Calculated properties

[GGA-PBE] LaSbTe [P4/nmm, tetragonal]: calculated band gap = 0.00 eV
[HSE06@PBE] Ga2AlP3 [P3m1], (11-20) surface, 7.7 Å film: calculated band gap = 1.95 eV
[r2SCAN+SOC] HfZr2N3 [P-3m1, trigonal]: calculated band gap = 0.00 eV
[GGA-PBE] wurtzite indium phosphide, (10-10) facet, thickness t = 3.6 Å: calculated band gap = 1.69 eV [experimental value: InP (P63mc): band gap 1.42 eV (nanostructure, 300 K, photoluminescence)]
[HSE06@PBE] hexagonal rubidium antimonide [P63/mmc, hexagonal], (0001) facet, thickness t = 5.6 Å: calculated band gap = 0.77 eV [experimental value: Rb3Sb (cubic, Li3Bi type, Fm-3m): band gap 1.0 eV (p-type)]
[GGA-PBEsol] BaAlSiH [P3m1, trigonal]: calculated band gap = 0.59 eV
[DFT-LDA] layered LiTiO2: calculated band gap = 0.00 eV
[HSE06@PBE] Pb6S5Se [C2/m, monoclinic], (010) facet, thickness t = 12.6 Å: calculated band gap = 1.44 eV